First-principles data

Task: estimate the r2SCAN result for CuAu-type InGaAs2 (remark: doubtful: the gap is so narrow that the bands may be inverted).
Answer: harmonic mean of the directional hole effective masses 0.054 m_0

Q: What does SevenNet-l3i5 (machine-learned potential) give for Na2LiGa3S3Se3 [P31m] (P31m ordering, 33% unlike pairs)?
A: The volume is 20.1 Å³/atom.

Task: estimate the PW91 result for CrCoB8 [C2/m].
Answer: mean density of states in a window of roughly ±0.2 eV centred on EF 0.338 states/eV per atom

Q: What does PBEsol give for a free-standing 2D crystal of BiSb3Se2Te4 (+0.8% in-plane uniaxial strain perpendicular to the shortest lattice vector)?
A: The lattice parameter along the a axis is 4.167 Å, the b is 7.298 Å, the mean distance to the closest neighbouring atom is 2.966 Å, the thickness between the outermost atoms is 7.066 Å, the smallest first-neighbour distance of selenium is 2.986 Å and the longest Se bond length in the first coordination shell is 3.038 Å.

Task: estimate the rigid-ion Morse (force field) result for MgZn6O7 [C2/m] (-1.2% [010] uniaxial strain).
Answer: volume 9.1 Å³/atom

Task: estimate the MACE-MPA-0+D3(BJ) (machine-learned potential) result for PbTiO2Se [P4/mmm] (on the lattice of PbTiO2S) (remark: without LO-TO splitting).
Answer: highest Γ-point phonon frequency 365 1/cm

Task: estimate the PET-OMAD-S (machine-learned potential) result for L12 Au3Pd [Pm-3m].
Answer: bulk elastic modulus 172 GPa

Q: What does PBE give for FeCoSi4 [R-3m] ((0001)-plane biaxial strain: -2.4%)?
A: The mean density of states in a window of roughly ±0.2 eV centred on EF is 0.600 states/eV per atom and the ⟨σ∥⟩ (tension positive) is -5.406 GPa.

Task: estimate the PBE result for GeSi2N4 [Cc] (remark: doubtful).
Answer: harmonic mean of the directional hole effective masses 1.429 m_0

Q: What does PBE give for kesterite copper zinc tin selenide [I-4] ((001)-plane biaxial strain: +1%)?
A: The computed electronic band gap is 0.00 eV.
In the lab, unstrained Cu2ZnSnSe4 (I-4) shows a band gap of 1.0 eV.

Task: estimate the PBE result for AlB2-type yttrium diboride [P6/mmm] ((0001)-plane biaxial strain: -2%).
Answer: mean density of states in a window of roughly ±0.2 eV centred on EF 0.345 states/eV per atom, mean carrier speed at the Fermi energy 5.964 10⁵ m/s and ⟨σ∥⟩ (tension positive) -7.854 GPa

Task: estimate the r2SCAN+D3(BJ) result for AlCu2InO4 [P-3m1] (on the lattice of ScCu2InO4).
Answer: bulk elastic modulus 103 GPa

Task: estimate the PET-OMAD-S+D3(BJ) (machine-learned potential) result for Mg2SSe [F-43m].
Answer: formation energy from the elements -1.33 eV atom⁻¹

Task: estimate the MACE-MPA-0 (machine-learned potential) result for PdNi2GeSi2 [P4mm] (under 4 GPa pressure).
Answer: volume 12.7 Å³/atom

Task: estimate the PBE+U result for Na5Cr2F13 [C2/m].
Answer: volume 12.7 Å³/atom

Task: estimate the LDA (VWN) result for Sc3InN4 [Pm-3m] ((001)-plane biaxial strain: -2.4%).
Answer: computed minimum vertical band gap 0.562 eV